Calculated properties

r2SCAN meta-GGA gives Hg4Se3S (space group Amm2) (-1.5% uniaxial strain along [010]) a length of lattice vector a of 4.361 Å, a cell length b of 10.47 Å, a c lattice constant of 10.51 Å, a density of 7.414 g/cm^3, a mean nearest-neighbour (NN) spacing of 2.602 Å and a distance from sulfur to the closest atom in its first coordination shell of 2.544 Å.
r2SCAN meta-GGA predicts that TiIrZnAl (space group F-43m, No. 216) (under uniaxial strain of -2% in the [111] direction) has a length of lattice vector a of 6.098 Å, a density of 9.742 g/cm^3, a mean nearest-neighbour (NN) spacing of 2.588 Å, a distance from aluminum to the closest atom in its first coordination shell of 2.584 Å, a longest Al bond length in the first coordination shell of 2.659 Å and a mean strain normal to the load axis of 0.462 %.
r2SCAN meta-GGA predicts that Al3PAsSb (space group Imm2) has a length of lattice vector a of 4.083 Å, a cell length b of 4.084 Å, a c lattice constant of 17.32 Å, a density of 3.549 g/cm^3 and a mean nearest-neighbour (NN) spacing of 2.470 Å.
DFT (PBEsol) predicts that NiCu2Si (space group I-4m2, No. 119) has a length of lattice vector a of 3.582 Å, a c lattice constant of 6.900 Å, a density of 8.025 g/cm^3 and a mean nearest-neighbour (NN) spacing of 2.486 Å.
r2SCAN meta-GGA predicts that GeSi2 (space group P-3m1, No. 164) (-3% (0001) biaxial strain) has a length of lattice vector a of 3.779 Å, a c lattice constant of 9.648 Å, a density of 3.585 g/cm^3, a mean nearest-neighbour (NN) spacing of 2.336 Å, a distance from germanium to the closest atom in its first coordination shell of 2.345 Å and a longest Ge bond length in the first coordination shell of 2.396 Å.
DFT (PBEsol) gives Ag2AsS3 (space group Imm2) (-3% biaxial strain in the (100) plane) a length of lattice vector a of 4.485 Å, a cell length b of 11.09 Å, a c lattice constant of 4.979 Å, a density of 5.187 g/cm^3, a mean nearest-neighbour (NN) spacing of 2.329 Å and a distance from arsenic to the closest atom in its first coordination shell of 2.220 Å.
r2SCAN meta-GGA predicts that MnP-type PdSi (-2.4% (100) biaxial strain) has a length of lattice vector a of 5.723 Å, a cell length b of 3.371 Å, a c lattice constant of 5.992 Å, a density of 7.728 g/cm^3, a mean nearest-neighbour (NN) spacing of 2.436 Å and a distance from silicon to the closest atom in its first coordination shell of 2.436 Å. Measurements on PdSi (Pnma) find a = 5.65, b = 3.4, c = 6.15 Å (powder, X-ray diffraction, on the paper's own axes). Measurements on unstrained PdSi (MnP type, Pnma) find a density of 7.62 g/cm³ (X-ray density).
r2SCAN meta-GGA predicts that ordered Sn0.125Ge0.625Si0.25 (space group Pmm2, No. 25) has a length of lattice vector a of 4.049 Å, a cell length b of 8.090 Å, a c lattice constant of 5.727 Å, a density of 4.763 g/cm^3 and a mean nearest-neighbour (NN) spacing of 2.426 Å.
r2SCAN meta-GGA predicts that Zr4CN (space group Cmmm, No. 65) (+2% (010) biaxial strain) has a length of lattice vector a of 7.855 Å, a cell length b of 7.632 Å, a c lattice constant of 3.423 Å, a density of 6.325 g/cm^3, a mean nearest-neighbour (NN) spacing of 2.293 Å and a distance from zirconium to the closest atom in its first coordination shell of 2.258 Å.
r2SCAN meta-GGA predicts that LiTlCl2 (space group Cmcm, No. 63) (-3% (010) biaxial strain) has a length of lattice vector a of 3.916 Å, a cell length b of 14.80 Å, a c lattice constant of 6.888 Å, a density of 4.696 g/cm^3, a mean nearest-neighbour (NN) spacing of 2.560 Å and a distance from thallium to the closest atom in its first coordination shell of 3.236 Å.
DFT (PBEsol) predicts that LaNiGe3 (space group Fmm2, No. 42) has a length of lattice vector a of 6.173 Å, a cell length b of 6.175 Å, a c lattice constant of 9.611 Å, a density of 7.532 g/cm^3, a mean nearest-neighbour (NN) spacing of 2.514 Å and an average distance from La to its 17 nearest neighbors of 3.281 Å.
r2SCAN meta-GGA predicts that zinc-blende CdTe (space group F-43m) (-0.5% uniaxial strain along [111]) has a length of lattice vector a of 6.554 Å, a density of 5.664 g/cm^3, a mean nearest-neighbour (NN) spacing of 2.835 Å, a distance from cadmium to the closest atom in its first coordination shell of 2.835 Å, a longest Cd bond length in the first coordination shell of 2.839 Å and a mean strain normal to the load axis of 0.144 %. When unstrained CdTe (cubic, F-43m) is measured, a = 6.477 Å and the density is 5.85 g/cm³.
r2SCAN meta-GGA predicts that ZnWF6 (space group R-3) (remark: doubtful: two programs disagree under PBEsol) has a length of lattice vector a of 5.009 Å.
r2SCAN meta-GGA gives K4GaBr5 (space group I4, No. 79) a length of lattice vector a of 10.35 Å, a c lattice constant of 6.582 Å, a density of 2.946 g/cm^3, a mean nearest-neighbour (NN) spacing of 3.160 Å, a distance from gallium to the closest atom in its first coordination shell of 2.786 Å and a longest Ga bond length in the first coordination shell of 3.229 Å.
r2SCAN meta-GGA predicts that GaAlNAs (space group P2221, No. 17) (-1% (010) biaxial strain) has a length of lattice vector a of 4.979 Å, a cell length b of 5.096 Å, a c lattice constant of 5.014 Å, a density of 4.846 g/cm^3, a mean nearest-neighbour (NN) spacing of 2.090 Å and a distance from gallium to the closest atom in its first coordination shell of 2.087 Å.
DFT (PBEsol) gives Ba2ScBiO6 (space group R-3, No. 148) (+2% (0001) biaxial strain) a length of lattice vector a of 6.023 Å, a c lattice constant of 14.24 Å, a density of 6.958 g/cm^3, a mean nearest-neighbour (NN) spacing of 2.254 Å, a distance from bismuth to the closest atom in its first coordination shell of 2.117 Å and a longest Bi bond length in the first coordination shell of 2.117 Å.
r2SCAN+D3(BJ) gives 2H-WSe2 (space group P63/mmc) a length of lattice vector a of 3.297 Å, a c lattice constant of 13.08 Å, a density of 9.219 g/cm^3, a mean nearest-neighbour (NN) spacing of 2.528 Å, a distance from selenium to the closest atom in its first coordination shell of 2.528 Å and a longest Se bond length in the first coordination shell of 2.528 Å. When it is measured, a = 3.28 Å and the density is 9.2 g/cm³ (hexagonal, 298 K).
r2SCAN meta-GGA gives ordered Mg0.2Cd0.4Zn0.4O (space group R3m, No. 160) a length of lattice vector a of 3.331 Å, a c lattice constant of 41.99 Å, a density of 5.676 g/cm^3 and a mean nearest-neighbour (NN) spacing of 2.002 Å.
r2SCAN meta-GGA gives Ga2Al2N3As (space group Cmm2) a length of lattice vector a of 6.673 Å, a cell length b of 6.785 Å, a c lattice constant of 4.731 Å, a density of 4.811 g/cm^3 and a mean nearest-neighbour (NN) spacing of 2.012 Å.
r2SCAN meta-GGA gives CsKBr2 (space group R-3m) a length of lattice vector a of 4.893 Å, a c lattice constant of 24.37 Å, a density of 3.271 g/cm^3, a mean nearest-neighbour (NN) spacing of 3.419 Å and an average distance from Cs to its 6 nearest neighbors of 3.614 Å.
HSE06+D3 gives CaN2Cl2 (space group C2/m, No. 12) (+1.6% (001) biaxial strain) a length of lattice vector a of 7.220 Å, a cell length b of 4.167 Å, a c lattice constant of 9.076 Å, a density of 1.711 g/cm^3, a mean nearest-neighbour (NN) spacing of 2.099 Å and a distance from nitrogen to the closest atom in its first coordination shell of 1.102 Å.
r2SCAN meta-GGA predicts that Nb2CuCS2 (space group P3m1) has a length of lattice vector a of 3.361 Å, a c lattice constant of 9.004 Å, a density of 6.134 g/cm^3, a mean nearest-neighbour (NN) spacing of 2.229 Å, a distance from carbon to the closest atom in its first coordination shell of 2.227 Å and a longest C bond length in the first coordination shell of 2.248 Å.
r2SCAN meta-GGA predicts that Ca2Pt2Sn (space group Immm, No. 71) has a length of lattice vector a of 4.450 Å, a cell length b of 5.739 Å, a c lattice constant of 8.844 Å, a density of 8.661 g/cm^3 and a mean nearest-neighbour (NN) spacing of 2.842 Å.
r2SCAN meta-GGA predicts that Ge3Si2C (space group I-4m2, No. 119) (at a pressure of 2.5 GPa) has a length of lattice vector a of 3.667 Å, a c lattice constant of 15.70 Å, a density of 4.500 g/cm^3, a mean nearest-neighbour (NN) spacing of 2.221 Å, a distance from silicon to the closest atom in its first coordination shell of 2.322 Å and a longest Si bond length in the first coordination shell of 2.330 Å.